DFT results

With r²SCAN, we obtain for Zr2SiGeO8 (I-4) a volume per atom of 10 Å^3/atom.
Calculations on TiZrSi2O8 (P1, no. 1) with PBEsol yield a volume per atom of 21 Å^3/atom.
Calculations on W2NbTaS8 (Cmm2, no. 35) with r²SCAN yield a volume per atom of 20 Å^3/atom.
When Ga2CdSe4 (I-4) is measured, the volume is 25.28 Å³/atom (diffraction). With PBE, we obtain for defect chalcopyrite Ga2CdSe4 a volume per atom of 27 Å^3/atom.
With PBEsol, we obtain for NiCoSi4 (C2/m, no. 12) a volume per atom of 13 Å^3/atom.
With PBE, we obtain for AlInAsSb (Pmn21, no. 31) a volume per atom of 30 Å^3/atom.
With LDA, we obtain for CdMgAlGa3O8 (R3m) a volume per atom of 10 Å^3/atom.
Calculations on GeCr2SiTe6 (R3, no. 146) with MACE-MPA-0+D3(BJ) (machine-learned potential) yield a volume per atom of 27 Å^3/atom.
With rigid-ion Morse (force field), we obtain for TiSi2O6 (C2, no. 5) a volume per atom of 14 Å^3/atom.
With PBEsol, we obtain for AlBN2 (Pmc21) a volume per atom of 8 Å^3/atom.
With PBEsol, we obtain for YSc2N3 (I4/mmm, no. 139) a volume per atom of 12 Å^3/atom.
Experiment gives CrTe (P63/mmc) a volume of 21.31 Å³/atom (diffraction). Calculations on NiAs-type CrTe with PET-OMat-S (machine-learned potential) yield a volume per atom of 23 Å^3/atom.
With PET-OMat-S (machine-learned potential), we obtain for GaAl3PAs3 (Pm, no. 6) a volume per atom of 23 Å^3/atom.
With r²SCAN, we obtain for ordered SrSe0.75S0.25 (Pm-3m, no. 221) a volume per atom of 30 Å^3/atom.
With MACE-MPA-0 (machine-learned potential), we obtain for Ni4Pt6CoFe (I4/mmm, no. 139) a volume per atom of 14 Å^3/atom.
Calculations on Nb6O3Si2C (C2, no. 5) with PBEsol yield a volume per atom of 13 Å^3/atom.
With PET-OMat-S (machine-learned potential), we obtain for AgK3Se2O8 (P-3m1, no. 164) a volume per atom of 17 Å^3/atom.
Calculations on TiZrCa2O6 (Fm-3m, no. 225) with r²SCAN yield a volume per atom of 13 Å^3/atom.
With MACE-MPA-0 (machine-learned potential), we obtain for NbTaAl2O8 (P2, no. 3) a volume per atom of 10 Å^3/atom.
Calculations on ordered WSe1.5S0.5 (Cm, no. 8) with PBE+D3(BJ) yield a volume per atom of 19 Å^3/atom.
Experiment gives TaVO5 (Pnma) a volume of 16.19 Å³/atom (diffraction). With PBE+D3(BJ), we obtain for TaVO5 (P21/m) a volume per atom of 12 Å^3/atom.
Calculations on AgAu2 (P-3m1, no. 164) with EAM (force field) yield a volume per atom of 17 Å^3/atom.
Calculations on Si6C4SnGe (P1) with MACE-MPA-0 (machine-learned potential) yield a volume per atom of 14 Å^3/atom.
As measured, VO2 (P42/mnm) has a volume of 9.77 Å³/atom (diffraction). Calculations on rutile VO2 (P42/mnm) with PBEsol yield a volume per atom of 10 Å^3/atom.
Calculations on Pt3Te2Se4 (C2/m) with PBE+D3(BJ) yield a volume per atom of 21 Å^3/atom.
Calculations on Pd3Fe (Pmmn) with PBE yield a volume per atom of 15 Å^3/atom.
Calculations on Mg2PbIBr5 (Pm, no. 6) with PBE+D3(BJ) yield a volume per atom of 30 Å^3/atom.
With MACE-MPA-0+D3(BJ) (machine-learned potential), we obtain for ordered W0.5Mo0.5Te2 (Cm, no. 8) a volume per atom of 25 Å^3/atom.
Calculations on Sn3S2Se4 (Cm, no. 8) with PBE+D3(BJ) yield a volume per atom of 24 Å^3/atom.
With SCAN, we obtain for ordered CdSe0.25S0.75 (P-43m, no. 215) a volume per atom of 26 Å^3/atom.
As measured, TiN (Fm-3m) has a volume of 9.49 Å³/atom (diffraction). Calculations on TiN (P63/mmc, no. 194) with PET-OMAD-S (machine-learned potential) yield a volume per atom of 9 Å^3/atom.
In experiments on WB (I41/amd), the volume is 10.27 Å³/atom (diffraction). Calculations on tetragonal WB with LDA yield a volume per atom of 10 Å^3/atom.